With PET-OMAD-S (machine-learned potential), we obtain for Sc₅YN₆ in P3̄m1 (-2.4% isotropic strain within the (0001) plane) a volume of 11.2 A^3/atom.
With DFT (PBE), we obtain for defect chalcopyrite Ga₂CdTe₄ in I4̄ (-0.75% uniaxial deformation along [001]) a computed E_g (direct) of 1.059 eV.
Calculations on Ga3InN4 in Pm-3m with DFT-LDA yield an incompressibility of 224 GPa.
With DFT (PBE), we obtain for InBNP in P3m1 a lowest zone-center optical phonon frequency (negative if imaginary) of 129.5 cm-1.
Calculations on Hg3SeTe2 in I-4m2 with r2SCAN meta-GGA yield a lattice parameter along the a axis of 4.571 Å, a unit-cell parameter c of 19.27 Å, a mass density of 7.720 g/cm³ and an average distance from each atom to its closest neighbor of 2.775 Å.
With DFT (PBEsol), we obtain for Pd2Ni2AuIn5 in Pm (+2% biaxial strain in the (001) plane, other dimensions held) an average of the two in-plane principal stresses (tension taken as positive) of 4.659 GPa.
With PBE0, we obtain for LaNbO4 in P-4m2 a computed E_g (direct) of 4.165 eV. As measured, LaNbO4 (monoclinic fergusonite, C2/c) has a band gap of 4.35 eV (powder, UV-vis diffuse reflectance).
With MS2, we obtain for hexagonal close-packed Ti a total density of states (TDOS) at E_F of 0.822 states/eV per atom and a relative total energy (P6/mmm phase taken as zero) of 0.15 meV/atom.
With r2SCAN+D3(BJ), we obtain for MoTiS₄ in P6̄m2 a volume of 18.4 A^3/atom.
Calculations on AuInO in P4/mmm with WC yield a volume of 17.3 A^3/atom.
Calculations on AlGa₂PAs₂ in I4̄m2 with r2SCAN+D3(BJ) yield a volume of 21.8 A^3/atom.
Calculations on SnMnNP in P3m1 (-1% uniaxial deformation along [11̄00]) with DFT (PBEsol) yield a lattice parameter along the a axis of 3.299 Å, a unit-cell parameter c of 6.732 Å, a mass density of 5.684 g/cm³, an average distance from each atom to its closest neighbor of 2.034 Å, a d_min(P–first shell) of 2.190 Å and a longest P–X distance (X = first-shell neighbor) of 2.192 Å.